DFT results

1. BeSrSbH (P3m1), uniaxial strain ε = -3% along [0001]: HSE06 hybrid DFT lattice constant a 4.243 Å, lattice constant c 4.771 Å, density 4.897 g/cm³, mean distance to the nearest neighbour 1.978 Å, shortest distance from Sr to its first shell of neighbours 2.492 Å, longest distance from Sr to its first shell of neighbours 2.492 Å
2. Ti2CN4 (P-3m1): SCAN+rVV10 mean electron mass 1.11 m_e
3. ordered Sr₀.₅Ca₀.₅S₃ (P-4): r2SCAN meta-GGA volume 21.5 Å³/atom
4. MgBaSF₂ (P4mm): DFT (PBEsol) long-wavelength refractive index (mean over directions) 1.879, birefringence (extraordinary less ordinary index) -0.185
5. InMo₄C₂As (P-6m2): DFT (PBEsol) bulk modulus 204 GPa
6. Ga2AlBP4 (I-42m): r2SCAN meta-GGA volume 17.9 Å³/atom
7. Sn₂Pt₃Sr (P6/mmm): DFT (PBEsol) (remark: without LO-TO splitting) top optical phonon 203 cm-1
8. ordered ScIn₀.₅Ga₀.₅O₃ (P-3m1): DFT (PBEsol) lowest optical phonon at the zone centre (negative if imaginary) 67.26 cm⁻¹, mean electronic relative permittivity 4.798, long-wavelength refractive index (mean over directions) 2.191, birefringence (extraordinary less ordinary index) -0.054
9. SnPbAg₂Cl₆ (R3): DFT (PBEsol) shear modulus (Hill average) 3.88 GPa, Young's modulus (Hill average) 11.16 GPa, elastic constant C11 39.25 GPa, elastic constant C12 33.93 GPa, elastic constant C13 25.43 GPa
10. Sr₂Sb₂O₂S₃ (C2/m), (001) plane strained biaxially by -1.2%: r2SCAN meta-GGA energy relative to the unstrained cell 2.322 meV/atom, mean in-plane stress, positive in tension -1.437 GPa
11. Au3In (Pmmn), -1.5% biaxial strain in the (001) plane: r2SCAN meta-GGA density of states within about 0.2 eV of the Fermi level 0.285 states/eV per atom, energy relative to the unstrained cell 4.542 meV/atom, mean in-plane stress, positive in tension -2.364 GPa
12. PbSi₃Ge₄ (R3m): DFT (PBEsol) bulk modulus 64 GPa
13. Hg₃SeTe₂ (I-4m2), uniaxial strain ε = -1.5% along [100]: HSE06 hybrid DFT calculated band gap 0.00 eV
14. CsC₂O₂ (C2/m), uniaxial strain ε = +1.2% along [010]: GLLB-SC calculated smallest direct gap 4.668 eV
15. Ag3TlTiS4 (P-43m): HSE06 hybrid DFT calculated band gap 2.48 eV
16. cubic MgRbCl₃, (110) plane strained biaxially by +1%: r²SCAN+D4 static permittivity 8.6
17. InCsBr₃ (Imm2), biaxially strained by -4.5% in the (001) plane, cell otherwise fixed: r2SCAN meta-GGA lowest optical phonon at the zone centre (negative if imaginary) 19.91 cm⁻¹, mean electronic relative permittivity 3.018, long-wavelength refractive index (mean over directions) 1.737
18. ordered Zr₀.₂₅Ti₀.₇₅Si₀.₅Ge₀.₅ (Pm): SevenNet-0 (machine-learned potential) volume 16.3 Å³/atom
19. ordered NaMg₀.₅Hg₀.₅F₃ (R3): r2SCAN meta-GGA mean electron mass 0.67 m_e
20. SnGeSb₂S₅ (R3m): MS-PBEl (remark: doubtful: the gap is so narrow that the bands may be crossed or inverted) calculated band gap 0.07 eV
21. alpha-SnSe, uniaxial strain ε = -0.8% along [100]: r²SCAN+rVV10 energy relative to the unstrained cell 0.249 meV/atom, uniaxial stress, positive in tension -0.368 GPa
22. Sn₆SiO₈ (F-43m): r²SCAN+rVV10 volume 18.1 Å³/atom; vs expt.: Sn6SiO8 (P63mc): volume 18.77 Å³/atom (diffraction)
23. chalcopyrite AlAgTe₂, (110) plane strained biaxially by -0.8%: r2SCAN meta-GGA lattice constant a 6.374 Å, lattice constant c 12.00 Å, density 5.315 g/cm³, mean distance to the nearest neighbour 2.666 Å, shortest distance from Al to its first shell of neighbours 2.625 Å, longest distance from Al to its first shell of neighbours 2.631 Å; vs expt.: unstrained AlAgTe2 (chalcopyrite, I-42d): a = 6.309, c = 11.85 Å (298 K)
24. Pt3Cd2Cu (P-3m1), on the lattice of Pt3Ag2Cu: MACE-MPA-0 (machine-learned potential) lowest optical phonon at the zone centre (negative if imaginary) 30.06 cm⁻¹
25. PtS₂Cl₂ (C2/m), uniaxial strain ε = +1.6% along [010]: vdW-DF-cx volume 20.6 Å³/atom
26. L12 Pd₃Cr: HSEsol (remark: not the ground state; without LO-TO splitting) top optical phonon 217 cm-1
27. HfPd2Si (P63/mmc): HSE06 hybrid DFT density of states within about 0.2 eV of the Fermi level 0.492 states/eV per atom
28. IrSrRbH₆ (F-43m), in the unit cell of CsSrIrH₆: mBEEF calculated smallest direct gap 3.507 eV
29. CdPb₆STe₆ (R3m), (0001) plane strained biaxially by -0.75%: DFT (PBEsol) calculated band gap 0.37 eV
30. ordered Ga₀.₆Al₀.₄N (I-4m2), under an applied pressure of 2 GPa: DFT (PBEsol) volume 10.9 Å³/atom
31. Sr2MgMoO6 (I4/m): r²SCAN+D3(BJ) calculated smallest direct gap 2.600 eV; vs expt.: band gap 2.7 eV (powder, diffuse reflectance)
32. H2SeCl (P1): HSE06+D3(BJ) (remark: without LO-TO splitting) top optical phonon 2586 cm-1